Simulation summary

(010) orthorhombic WTaSi<sub>4</sub> surface [Cmmm], 4.0-Å-thick slab by MACE-MPA-0 (machine-learned potential) -> E<sub>surf</sub> 2.07 J/m²
Al5GaN6 [P31m], C substituting for N (site 3 of 3), 5.56% C by DFT-PBEsol -> net spin magnetic moment per cell 1 μ_B, maximum site-projected spin moment 0.266 μ_B
rutile hafnium(IV) oxide by DFT-PBE -> lattice parameter along the a axis 4.860 Å, unit-cell edge length c 3.224 Å
trigonal In<sub>6</sub>As<sub>5</sub>N [P31m] by DFT-r2SCAN -> lattice parameter along the a axis 7.231 Å, unit-cell edge length c 6.852 Å
(001) monoclinic Mo<sub>3</sub>W<sub>2</sub> surface [C2/m], 8.1-Å-thick slab by DFT-PBE -> mean density of states in a window of roughly ±0.2 eV centred on E<sub>F</sub> 0.911 states/eV per atom
Zn<sub>6</sub>P<sub>3</sub>I<sub>2</sub>Cl, sheet by DFT-PBE (remark: doubtful) -> E<sub>vac</sub> − E<sub>VBM</sub> 3.84 eV
In, (001) film, about 11 Å thick, with Cu for the outermost In by DFT-r2SCAN (remark: doubtful: the k-mesh, or the interpolation on it, may be too coarse) -> mean density of states in a window of roughly ±0.2 eV centred on E<sub>F</sub> 0.360 states/eV per atom
(10-10) trigonal MoTiN<sub>2</sub> surface [P-3m1], 9.8-Å-thick slab by DFT-PBEsol -> E<sub>surf</sub> 2.22 J/m²
(10-11) hexagonal lanthanum oxysulphide surface, 6.2-Å-thick slab by DFT-r2SCAN -> electron affinity χ 1.46 eV
tetragonal ZrHfN<sub>2</sub> [P4/mmm] by PW91 -> mean density of states in a window of roughly ±0.2 eV centred on E<sub>F</sub> 0.310 states/eV per atom, Fermi velocity averaged over the Fermi surface 10.06 10⁵ m/s
Sb6SeTe8 [P1] by PBE+D3(BJ) -> lattice parameter along the a axis 4.245 Å, cell parameter along the b axis 10.20 Å, unit-cell edge length c 11.23 Å
A15 IrTi<sub>3</sub> [Pm-3n] by DFT-r2SCAN -> lattice parameter along the a axis 5.000 Å; vs lab value: a = 5.002 Å (diffraction)
monoclinic PtSnSe<sub>4</sub> [C2/m], sheet, 3-layer-thick film by r2SCAN+D3(BJ)-ATM -> electron affinity χ 4.95 eV
(001) B1 baria surface, 8.2-Å-thick slab by SCAN -> electron affinity χ 0.80 eV; vs lab value: BaO (Fm-3m): electron affinity = 1.3 eV
orthorhombic Ni<sub>2</sub>Pt<sub>2</sub>Co [Imm2] by EAM (force field) -> min. optical phonon freq. at Γ (imag. as negative) 76.07 cm⁻¹
(110) CsCl-type nickel monoaluminide surface, 12.0-Å-thick slab by DFT-PBE -> theoretical energy gap 0.00 eV; vs lab value: bulk NiAl (CsCl structure, Pm-3m): band gap = 0 eV (metallic, no gap)